DFT results

hexagonal ZrPt3Al2 in P63/mmc, hexagonal, Zn atom occupying an Al lattice site, 1 in every 12 substituted by r2SCAN -> substitution energy 0.90 eV
ordered Mg0.25Cd0.5Hg0.25Te, (11-20) slab, thickness ≈ 9 Å, Se substituted for the outermost Te by HSE06 -> computed band gap 1.89 eV
orthorhombic At in Cmce, orthorhombic, freestanding sheet, 4L by r2SCAN+D3(BJ) -> ionization energy 5.81 eV
orthorhombic ordered TiCuAl5.75Ga0.25 in Fmmm, orthorhombic by LDA -> density of states within about 0.4 eV of the Fermi level 0.368 states/eV per atom
tetragonal Co2Ni(100) slab in I4/mmm, tetragonal, d_slab = 3.7 Å by r2SCAN -> net magnetic moment 1.61 μB/atom
tetragonal CaCd2SbBr3 in P4/mmm, tetragonal by PBEsol -> formation energy -0.97 eV/atom
cubic ZrFeRhGa in F-43m, cubic by PBEsol+DMFT -> largest lasting moment of a d shell in the paramagnet 0.204 μB, largest instantaneous moment of a d shell 1.726 μB, mass enhancement of the quasiparticles 1.454
Pd6Au5Ag in P2/m, (001) surface, 20.6 Å film by HSE06 -> work function 5.31 eV
trigonal HfPd2P2(11-20) slab in P-3m1, trigonal, d_slab = 3.9 Å by r2SCAN -> mean distance to the nearest neighbour 2.378 Å, distance between the film's outermost nuclei 2.110 Å, shortest distance between two atoms 2.335 Å
tetragonal ZrPdAg(110) slab in I4mm, tetragonal, d_slab = 9.8 Å by r2SCAN+SOC -> density of states within about 0.2 eV of the Fermi level 0.574 states/eV per atom
trigonal La3IrNi2Sn3 in P31m, trigonal, neutral antisite Ir on the La sublattice, 27-site supercell, all Δμ = 0 relative to the elemental phases by HSE06 (remark: doubtful: it includes the strain energy of another functional's geometry) -> formation energy 3.69 eV
hexagonal BaW3Se3 in P63/m, hexagonal by r2SCAN -> computed band gap 0.00 eV
Mg2BrI3 in Pm, sheet, 3 layers by rVV10 -> mean electron effective mass 0.27 m_e
hexagonal ZrTa2NbN4 in P-6m2, hexagonal, neutral Nb vacancy, 32-site supercell, all Δμ = 0 relative to the elemental phases by PBEsol -> formation energy 2.41 eV
hexagonal Nb4Co6GaGe in P-6m2, hexagonal by PBEsol -> volume 12.8 Å³/atom
monoclinic Ba2LaNbO6 in C2/m, monoclinic, Ag atom occupying a Nb lattice site, 1 in every 4 substituted by BLYP -> computed widest gap near the Fermi level 1.626 eV, computed gap between filled and empty levels 0.638 eV
CuIrS2, (11-20) slab, thickness: approx. 14 Å, indexing: ordered cell, substitution: Rh for outermost Ir by r2SCAN -> electron affinity 5.05 eV
trigonal BaV2CoO8(10-10) slab in P-3, trigonal, d_slab = 8.9 Å by HSE06 -> computed band gap 1.33 eV
CsCuF3 in P4/mbm, (100) surface, 9.7 Å film by r2SCAN+rVV10 -> largest spin moment on one atom 0.774 μB
tetragonal Fe2Rh8Zn2Sn3Pb in I4/mmm, tetragonal by MACE-MPA-0 (machine-learned potential) -> volume 15.5 Å³/atom
cubic ZrAu2Al in Fm-3m, cubic by r2SCAN+SOC -> mean Fermi velocity 7.417 10⁵ m/s
tetragonal Cs2SnBr4I2 in I4/mmm, tetragonal by rSCAN (remark: doubtful) -> hole mass (harmonic mean over directions) 1.128 m_e
orthorhombic La2CeIn2 in Immm, orthorhombic by PBEsol+SOC -> net magnetic moment 0.14 μB/atom
tetragonal Cr2As in P4/nmm, tetragonal by HSE03 (remark: doubtful: the run may have ended in a false, metastable or unconverged electronic or spin state) -> density of states within about 0.4 eV of the Fermi level 0.486 states/eV per atom, spin polarisation near the Fermi level 37.91 %, largest spin moment on one atom 3.682 μB; vs experiment: ordered moment = 1.34 μB (for Cr, neutron diffraction)
orthorhombic Ga6PAs5 in Pmm2, orthorhombic, Fe atom occupying a Ga lattice site (site 1 of 4), 1 in every 24 substituted by r2SCAN -> net spin moment of the cell 5 μB, largest spin moment on one atom 3.559 μB
Sr2NiO3Cl, (100) slab, thickness ≈ 8 Å, V substituted for the outermost Ni by HSE12 -> computed band gap 2.59 eV
tetragonal ordered Ta0.125Nb0.875(100) slab in I4/mmm, tetragonal, d_slab = 4.6 Å by r2SCAN -> surface energy 2.29 J/m2
WGe2 in Cmcm by r2SCAN -> formation energy 0.36 eV/atom
wurtzite BP in P63mc, Se substituting for B, 1 in 36 by r2SCAN -> lattice constant a 3.215 Å, lattice constant c 5.317 Å, mean distance from the doped site to its 4 nearest neighbours 2.367 Å, change in volume per atom 1.958 %
tetragonal CaSn2S3(110) slab in I4/mmm, tetragonal, d_slab = 8.6 Å by rev-vdW-DF2 (remark: doubtful: it includes the strain energy of another functional's geometry) -> surface energy 0.47 J/m2
rhombohedral RbScTe2 in R3m, rhombohedral, S atom occupying a Te lattice site (site 2 of 2), 1 in every 14 substituted by r2SCAN+rVV10 (remark: doubtful: it includes the strain energy of another functional's geometry) -> substitution energy -0.83 eV
tetragonal Pt4Cu(110) slab in I4/m, tetragonal, d_slab = 8.6 Å by r2SCAN -> mean distance to the nearest neighbour 2.619 Å, distance between the film's outermost nuclei 7.362 Å, shortest distance between two atoms 2.583 Å